Calculated properties

In₂Ga₂As₂PSb (Cmm2) was studied in PET-OMat-S (machine-learned potential), where its enthalpy of formation equals -0.21 eV per atom.
Within N12-SX, TaCr2 (Fd-3m) is found to have a calculated VBM–CBM gap of 0.00 eV.
Within HISS+SOC, CuAsS (P-3m1) is found to have a density of states within about 0.2 eV of the Fermi energy of 0.185 states/eV per atom.
PbSi₃CGe₃ (Pmm2) (+1.2% equibiaxial strain in (100)) was studied in hybrid DFT (HSE06) (remark: without LO-TO splitting), where its ω_max(Γ) equals 738 cm-1.
Within DFT (r2SCAN), K2H6GeO6 (R-3) (on the lattice of K2H6PbO6) (remark: without LO-TO splitting) is found to have an ω_max(Γ) of 3673 cm-1.
Within PET-OMat-S (machine-learned potential), Fe₇NiN₂ (I4/mmm) is found to have a lowest zone-center optical phonon frequency (negative if imaginary) of 91.60 cm-1.
Within r2SCAN+SOC, Ge3Te4 (R-3m) (on the lattice of Sn3Te4) is found to have a density of states within about 0.2 eV of the Fermi energy of 0.548 states/eV per atom.
When unstrained Ga2Se3 (Cc) is measured, the volume is 24.56 Å³/atom (diffraction). monoclinic Ga₂Se₃ (+4.5% equibiaxial strain in (010)) was studied in DFT (PBEsol), where its V/N equals 26.1 Å³/atom.
TaVNi6 (Cmmm) (+1% uniaxial strain along [100]) was studied in HISS, where its calculated VBM–CBM gap equals 0.00 eV.
KBaBi (F4̄3m) (at the lattice parameters of KBaSb) was studied in hybrid DFT (HSE06), where its calculated direct band gap equals 1.845 eV.
Within GAM, Ca3Cd2Cu2As4 (P-3m1) (-2.25% biaxial strain in the (11-20) plane) is found to have a strain energy Es of 7.603 meV per atom and an avg. in-plane stress (+ = tension) of -2.226 GPa.
Within r2SCANh, Ta2AsP (Cm) is found to have a V/N of 16.4 Å³/atom.
Experimentally, LiTaO3 (R3c) at ambient pressure has a = 5.143 Å (298 K). Experimentally, LiTaO3 (trigonal, R3c) at ambient pressure has a density of 7.451 g/cm³ (293 K). ferroelectric LiTaO₃ (R3c) (under 10 GPa) was studied in DFT (r2SCAN), where its unit cell dimension a equals 5.012 Å, its unit-cell parameter c equals 13.58 Å, its ρ_calc equals 7.953 g/cm^3, its average distance from each atom to its closest neighbor equals 1.908 Å, its minimum first-shell coordination distance d_min of Li equals 1.945 Å and its longest Li–neighbour distance in the first coordination sphere equals 2.206 Å.
Within MS2, LaYInZn (F4̄3m) is found to have a calculated VBM–CBM gap of 0.00 eV.
Ca₄BiSeSI (I4̄m2) was studied in r2SCAN+D4, where its electron effective mass equals 0.33 m₀.
Y2PdN2 (I4/mmm) was studied in MACE-MPA-0 (machine-learned potential), where its V/N equals 15.2 Å³/atom.